DFT results

Task: estimate the r2SCAN+rVV10 result for PtGeSe (space group R3, No. 146).
Answer: conduction-band density of states effective mass 0.98 m₀, smallest principal value of the conduction-band effective mass tensor 0.26 m₀, electron effective mass in the heaviest direction 0.36 m₀, interband spacing to the next-higher band at the electron band edge 0.51 eV, DOS effective mass m_d* for holes 1.64 m₀ and minimum eigenvalue of the hole effective-mass tensor 0.31 m₀

Q: What does hybrid DFT (HSE06) give for Rb3AuCl2 (space group P63/mcm, No. 193)?
A: The calculated bandgap is 3.07 eV.

Q: What does hybrid DFT (HSE06) give for Ba2B3S6Cl (space group P-6)?
A: The net spin moment is 0.00 Bohr magnetons per atom.

Q: What does DFT (r2SCAN) give for NaTlO (space group R3m, No. 160)?
A: The net spin moment is 0.00 Bohr magnetons per atom.

Q: What does r2SCAN, averaged at 300 K give for Cu2HgZrSe4 (space group I-42m, No. 121)?
A: The direction-averaged hole mass is 1.68 m₀.

Q: What does DFT (r2SCAN) give for MnSi (space group Pm-3m) (no spin)?
A: The ρ_calc is 6.52 g/cm^3, the cohesive energy per atom is 4.06 eV atom⁻¹ and the Fermi-level density of states is 0.898 per eV per atom.
As measured, MnSi (P213) has a density of 5.9 g/cm³ (288 K).

Q: What does r2SCAN+rVV10 give for Sr2HgO2I2 (space group C2/m, No. 12)?
A: The atomic volume is 25.8 A^3/atom.

Task: estimate the DFT (r2SCAN) result for LiRaCl3 (space group Pm-3m, No. 221).
Answer: high-frequency dielectric constant 3.17, lowest zone-center optical phonon frequency 59 cm^-1, maximum zone-center phonon frequency with LO-TO splitting 342 cm^-1 and average polar-mode frequency ⟨ω⟩ 63 cm^-1

Q: What does G0W0@r2SCAN (with r2SCAN's spin-orbit coupling added) give for CaPbTi2O6 (space group Amm2)?
A: The minimum vertical band gap from one-shot GW with spin-orbit coupling is 4.03 eV and the calculated energy of the minimum direct gap above E_g in G₀W₀ with SO coupling is 0.00 eV.

Task: estimate the hybrid DFT (HSE06) result for GaTeI (space group P21/c, No. 14).
Answer: calculated bandgap 2.53 eV

Q: What does r2SCAN+rVV10 give for trititanium pentoxide (Ti3O5) (space group Immm, No. 71)?
A: The E_form is -3.21 eV atom⁻¹.
Experiment gives Ti3O5 (C2/m) a formation enthalpy of -2459.4 kJ/mol, or -3.1862 eV/atom (298 K).

Task: estimate the DFT (r2SCAN) result for Lu2HgO2Br4 (space group C2/m, No. 12).
Answer: atomic volume 24.1 A^3/atom

Q: What does DFT (r2SCAN) give for lead fluoride (PbF2) (space group P-62m, No. 189)?
A: The calculated E_g^dir is 3.64 eV.
Experiment gives PbF2 (cubic, Fm-3m) a band gap of 5.0 eV.

Task: estimate the PBEsol, harmonic result for delafossite CuAlO2 (space group R-3m).
Answer: minimum PBEsol ω_opt at Γ (< 0 if imaginary) 154 cm^-1, PBEsol maximum zone-center phonon frequency without the nonanalytic term 752 cm^-1, lowest phonon frequency at cell-doubling q-points (PBEsol, negative if imaginary) 75 cm^-1, largest imaginary phonon frequency from PBEsol (shown as negative, 0 if none) 0 cm^-1, highest phonon frequency calculated with PBEsol 856 cm^-1 and ⟨ω_ph⟩ from PBEsol 410 cm^-1
Experiment gives it a highest zone-centre phonon of 773 cm⁻¹ (delafossite 3R, powder, 300 K, Raman spectroscopy).

Q: What does hybrid DFT (HSE06) give for CuBeAlTe3 (space group I-42d, No. 122)?
A: The calculated E_g^dir is 2.35 eV and the calculated energy gap including spin-orbit interaction is 2.09 eV.

Q: What does hybrid DFT (HSE06) give for lead pyrotantalate (Pb2Ta2O7) (space group Ima2, No. 46)?
A: The high-frequency dielectric constant is 5.32, the lowest zone-center optical phonon frequency is 0 cm^-1 and the maximum zone-center phonon frequency with LO-TO splitting is 890 cm^-1.

Task: estimate the r2SCAN, from the optical spectrum result for BaIn2 (space group Imma, No. 74).
Answer: Drude plasma frequency 2.19 eV

Task: estimate the a calculation of effective masses (r2SCAN on HSE06's structure, without spin-orbit coupling) result for CdSiTeO6 (space group P312, No. 149).
Answer: direction-averaged hole mass 3.26 m₀, conduction-band density of states effective mass 0.34 m₀, smallest principal value of the conduction-band effective mass tensor 0.32 m₀, electron effective mass in the heaviest direction 0.41 m₀, interband spacing to the next-higher band at the electron band edge 3.60 eV and DOS effective mass m_d* for holes 6.16 m₀

Q: What does DFT (r2SCAN) give for BaSi2As2Te2 (space group Cccm, No. 66)?
A: The calculated bandgap is 0.62 eV.

Q: What does DFT-PBEsol give for BaCu2Ge2 (space group I4/mmm, No. 139)?
A: The net spin moment is 0.00 Bohr magnetons per atom.

Task: estimate the DFT-PBEsol result for Zr2SeS2 (space group C2/m).
Answer: net spin moment 0.00 Bohr magnetons per atom

Task: estimate the isotropic Eliashberg theory in PBEsol result for Ac2PI (space group R-3m, No. 166).
Answer: isotropic Eliashberg T_c 0.0 K

Q: What does r2SCAN+D4 give for CeHg3Se2F6 (space group P-3m1, No. 164)?
A: The atomic volume is 22.1 A^3/atom.

Q: What does DD-r2SCANH with spin-orbit coupling give for CsNO3 (space group Pmmn)?
A: The E_g^dir − E_g (DD-r2SCANH) is 0.00 eV.

Q: What does r2SCAN+rVV10 give for TlPb3Se3F (space group P3m1, No. 156)?
A: The atomic volume is 26.9 A^3/atom.

Task: estimate the hybrid DFT (HSE06) result for RbKSiS3 (space group C2/m, No. 12).
Answer: calculated E_g^dir 3.93 eV

Q: What does DFT (r2SCAN) give for Ba2Au3Ge5 (space group Ibam)?
A: The decomposition energy (negative if stable) is 12 meV per atom and the Fermi-level density of states is 0.32 per eV per atom.

Q: What does r2SCAN+rVV10 give for Ba5SrC12O12N12 (space group R3, No. 146)?
A: The ρ_calc is 3.74 g/cm^3, the decomposition energy (negative if stable) is 9 meV per atom and the cohesive energy per atom is 6.10 eV atom⁻¹.

Q: What does hybrid DFT (HSE06) give for LiYSn (space group P63mc, No. 186)?
A: The calculated bandgap is 0.00 eV.

Q: What does DFT (r2SCAN) give for Ir2ZnGa (space group Fm-3m, No. 225)?
A: The ρ_calc is 15.85 g/cm^3, the decomposition energy (negative if stable) is -25 meV per atom, the cohesive energy per atom is 5.05 eV atom⁻¹ and the Fermi-level density of states is 0.22 per eV per atom.

Task: estimate the rev-vdW-DF2 result for arsenic pentachloride (AsCl5) (space group Pmmn, No. 59).
Answer: E_form -0.58 eV atom⁻¹

Q: What does DFT (r2SCAN) give for yttrium trihydride (YH3) (space group I4/mmm, No. 139)?
A: The ρ_calc is 4.45 g/cm^3, the cohesive energy per atom is 3.41 eV atom⁻¹ and the Fermi-level density of states is 0.057 per eV per atom.
In the lab, YH3 (hexagonal close-packed) shows a density of 3.946 g/cm³ (X-ray density).